Simulation summary

MgZnSe2 in R3m by DFT (PBEsol) -> atomic volume 24.2 A^3/atom
MgSnN2 in P3m1 by PET-OMat-S+D3(BJ) (machine-learned potential) -> atomic volume 14.1 A^3/atom
calcium tin zinc sulfide CaSn2ZnS4 in P4mm, at 2 GPa by r2SCAN+rVV10 -> atomic volume 22.0 A^3/atom
RuCoSi2 in P4/mmm, at 12 GPa by MACE-MPA-0 (machine-learned potential) -> atomic volume 11.2 A^3/atom
iron cobalt sulfide Fe3Co3S8 in R-3m, +3% biaxial strain in the (0001) plane by SevenNet-0 (machine-learned potential) -> atomic volume 15.2 A^3/atom
ordered Zn0.25Cd0.75O in P-43m, +1% biaxial strain in the (001) plane by DFT (PBEsol) -> atomic volume 15.1 A^3/atom
ordered In0.5Ga0.375Al0.125N in P-4 by MACE-MPA-0 (machine-learned potential) -> atomic volume 13.5 A^3/atom
stumpflite (PtSb), -2% biaxial strain in the (0001) plane by DFT (PBE) -> atomic volume 21.0 A^3/atom; vs measured: unstrained PtSb (P63/mmc): volume 20.10 Å³/atom (diffraction)
zinc blende InP in F-43m by PBE+D3(BJ) -> atomic volume 26.0 A^3/atom; vs measured: volume 25.41 Å³/atom (diffraction)
rhombohedral Sb2Se3 by DFT-LDA -> atomic volume 25.5 A^3/atom; vs measured: Sb2Se3 (Pnma): volume 27.09 Å³/atom (diffraction)
Pb2TeS in Fmmm, at 4 GPa by PET-OMAD-S (machine-learned potential) -> atomic volume 25.5 A^3/atom
lithium tin nitride Li2SnN2 in P-3m1 by MS2 -> atomic volume 9.9 A^3/atom
AuAg intermetallic in P-6m2 by PET-OMAD-S (machine-learned potential) -> atomic volume 16.8 A^3/atom
hafnium nitride Hf8N5 in P-4m2, +1.2% uniaxial strain along [001] by PET-OMat-S (machine-learned potential) -> atomic volume 14.4 A^3/atom
SeS2 in C2, +1% biaxial strain in the (010) plane by r2SCAN+rVV10 -> atomic volume 25.6 A^3/atom
potassium sodium oxide KNaO in F-43m by PET-OMAD-S (machine-learned potential) -> atomic volume 18.0 A^3/atom